| Compound | Symmetry | Case | Functional | Result | observed |
|---|---|---|---|---|---|
| BaRh3Pb2 | P6/mmm | - | rev-vdW-DF2 | density of states within about 0.2 eV of the Fermi level 0.478 states/eV per atom | - |
| monoclinic Bi4 Hf2 Ta3 | #8 | - | DFT (r2SCAN) | density of states within about 0.2 eV of the Fermi level 0.575 states/eV per atom | - |
| tetragonal Cu1 Ga3 Nd1 | #107 | - | hybrid DFT (HSE06) | density of states within about 0.2 eV of the Fermi level 0.252 states/eV per atom; spin polarisation near the Fermi level -1.86 %; largest spin moment on one atom 3.054 μB | ordered moment = 2.13 μB (single crystal, for Nd, 0.3 K, single-crystal neutron diffraction) |
| tetragonal Cr2 Mo1 N2 Nb1 | #99 | biaxial ε$_∥$ = -1.5%, (001) plane | TPSS | density of states within about 0.2 eV of the Fermi level 0.383 states/eV per atom | - |
| monoclinic Al1 Cu5 | #10 | constrained to the NiCu$_5$ lattice | DFT (LDA) | density of states within about 0.2 eV of the Fermi level 0.294 states/eV per atom | - |
| cubic Au1 Ca1 Cd1 La1 | #216 | constrained to the CaLaAuZn lattice | optB86b-vdW | density of states within about 0.2 eV of the Fermi level 0.684 states/eV per atom; mean Fermi velocity 4.278 10⁵ m/s | - |
| monoclinic S2 Se2 Sn5 Te1 | #12 | constrained to the Ge$_5$S$_2$Se$_2$Te lattice | DFT (r2SCAN) | density of states within about 0.2 eV of the Fermi level 0.099 states/eV per atom | - |
| trigonal F6 Ir1 Na2 | #162 | - | DFT (LDA) | density of states within about 0.2 eV of the Fermi level 0.843 states/eV per atom; spin polarisation near the Fermi level -93.98 %; largest spin moment on one atom 0.661 μB | - |